Simulation summary

We ran DFT-PBE on SrAl2HfO6 (Imm2) (+1.6% biaxial strain in the (001) plane) and found that its volume is 11 Å³ per atom. We ran PBE+D3+SOC on CsCu3S2 (P-3m1) and found that its hole mass (harmonic mean over directions) is 0.746 m_e. When PbCdTe2 (Cm) is calculated with DFT-PBEsol, the density is 6.341 g/cm³, the mean distance to the nearest neighbour is 2.877 Å, the lattice constant a is 14.01 Å, the lattice constant b is 4.648 Å, the lattice constant c is 18.87 Å and the β of the conventional cell is 101.5 °. We ran WC on PbSiO3 (Pm-3m) (-1.6% biaxial strain in the (111) plane) and found that its theoretical band gap is 1.5 eV. We ran GFN1-xTB (tight binding) on ordered In0.75Al0.25P0.75As0.25 (P3m1) and found that its volume is 25 Å³ per atom. When ordered W0.5Mo0.5 (Cmmm) is calculated with DFT-PBE, the longest distance from W to its first shell of neighbours is 2.749 Å. As measured, LaBr3 (P63/m) has a volume of 30.98 Å³/atom (diffraction). When hexagonal LaBr3 is calculated with CHGNet 0.3.0 (machine-learned potential), the volume is 32 Å³ per atom. We ran PET-OMAD-S (machine-learned potential) on TaMoC2 (P-3m1) and found that its bulk modulus is 320 GPa. When SnGe4Si (P3m1) is calculated with DFT-PBE, the elastic constant C44 is 35.29 GPa, the Poisson's ratio (Hill average) is 0.229, the Vickers hardness (empirical estimate) is 5.716 GPa, the longitudinal speed of sound in a polycrystal is 4.799 km/s, the transverse speed of sound in a polycrystal is 2.844 km/s and the elastic Debye temperature is 317.1 K. We ran DFT-PBE on ordered AlP0.6Sb0.4 (R3m) and found that its volume is 24 Å³ per atom. When ordered In0.75Ga0.25P0.5As0.5 (Cm) (+0.8% biaxial strain in the (010) plane) is calculated with MACE-MPA-0 (machine-learned potential), the energy relative to the unstrained cell is 1.200 meV/atom and the mean in-plane stress, positive in tension is 0.898 GPa. When TiVO4 (Pc) is calculated with PET-OMat-S (machine-learned potential), the bulk modulus is 177 GPa. When La2RuAl8 (P4/mmm) is calculated with MACE-MPA-0 (machine-learned potential), the elastic constant C44 is 61.10 GPa. We ran DFT-PBE on MoGeSi (P4/mmm) (+1.5% biaxial strain in the (001) plane, other dimensions held) and found that its theoretical band gap is 0.0 eV. When ZrSnO4 (C2) (+1% biaxial strain in the (001) plane) is calculated with DFT-PBEsol (remark: doubtful), the hole mass (harmonic mean over directions) is 3.301 m_e. When a nanosheet of FeBr2 (on the lattice of FeCl2) is calculated with WC, the work function is 4.9 eV.